crystal  space group  case  method  remark  atomic volume [A^3/atom]  lab value
TaRh  P4/mmm  -  SevenNet-l3i5 (machine-learned potential)  -  16  -
LiPdAu  P-4m2  2 + 2 superlattice  DFT (PBEsol)  -  18  -
Ti$_2$Ta$_2$Ru$_2$Co$_3$Ni$_3$  R3m  2 + 2 superlattice  DFT (r2SCAN)  -  13  -
ordered LaPdGa$_2$Si$_{0.5}$Ge$_{0.5}$  Pmm2  1 + 1 superlattice  DFT (r2SCAN)  -  19  -
ZrTiSi2O8  Pmma  2 + 2 superlattice  DFT (r2SCAN)  -  10  -
cubic CaGeO$_3$ perovskite  -  -  DFT (PBEsol)  -  10  CaGeO3 (Pnma): volume 10.32 Å³/atom (diffraction)
ordered IrCoSi$_{0.5}$Ge$_{0.5}$  P4mm  1 + 1 superlattice  DFT (PBEsol)  -  13  -
ordered MnPd$_2$Si$_{0.5}$Ge$_{0.5}$  Amm2  1 + 1 superlattice  MACE-MPA-0 (machine-learned potential)  -  15  -
ordered YSi$_{1.5}$Ge$_{1.5}$  C2/m  2 + 2 superlattice  r²SCAN+SOC  -  20  -
TaTiNb$_4$Mo$_6$  Cmmm  2 + 2 superlattice  PET-OMat-S (machine-learned potential)  -  17  -
ZrIr$_2$Cu  P4/mmm  -  PET-OMat-S (machine-learned potential)  -  15  -
LiNbO$_2$  P6$_3$/mmc  -  hybrid DFT (HSE06)  -  9  volume 9.66 Å³/atom (diffraction)
KEuO2  R-3m  -  MACE-MPA-0 (machine-learned potential)  -  17  -
NbPt3  I4/mmm  -  DFT (PBEsol)  -  15  NbPt3 (P21/m): volume 15.35 Å³/atom (diffraction)
PtAuIn3  P2/m  1 + 1 superlattice  DFT (PBEsol)  -  21  -
NiAuAg$_2$  R3m  -  EAM (force field)  -  16  -
CoIrAl$_2$  P4/mmm  1 + 1 superlattice  AM05  -  12  -
PdAg2Se  Cmcm  -  DFT (PBEsol)  -  18  -
BaPtRuGe2  I-4m2  -  SevenNet-0 (machine-learned potential)  -  22  -
YNiPtB$_2$C  Cmme  1 + 1 superlattice  MACE-MPA-0 (machine-learned potential)  -  12  -
Ta3Al  Cmcm  -  DFT (r2SCAN)  -  17  -
A-type Lu$_2$O$_3$  -  -  DFT (r2SCAN)  -  13  Lu2O3 (I213): volume 13.94 Å³/atom (diffraction)
Zr6PtPd  Pm-3  -  DFT (PBEsol)  -  20  -
ordered Ba$_{0.5}$Sr$_{0.5}$C$_2$  C2/m  2 + 2 superlattice  rMS-RPBEl  -  22  -
HfZrGe2  Pmc21  2 + 2 superlattice  DFT (PBEsol)  -  18  -
rock-salt ScN  Fm-3m  -  MS-B86bl  -  12  volume 10.94 Å³/atom (diffraction)
L12 Pt$_3$Al  -  -  DFT (r2SCAN)  -  15  -
ordered CaPdAlSi$_{0.5}$Ge$_{0.5}$  Pm  1 + 1 superlattice  DFT (r2SCAN)  -  21  -
CsBiS$_2$  R3m  -  DFT (PBEsol)  -  30  -
ferroelectric LiTaO3  R3c  -  hybrid DFT (HSE06)  -  11  volume 10.57 Å³/atom (293 K, diffraction)
Ta$_6$RhSb  P$\bar{4}$m2  2 + 2 superlattice  DFT (PBEsol)  -  17  -
ordered AgZn$_{0.5}$Cd$_{0.5}$In$_{0.5}$Ga$_{0.5}$  Pm  2 + 2 superlattice  HSEsol  doubtful: the cells may differ in a second way, such as a distortion that only some of them made, so their differences needn't come from the stated change  18  -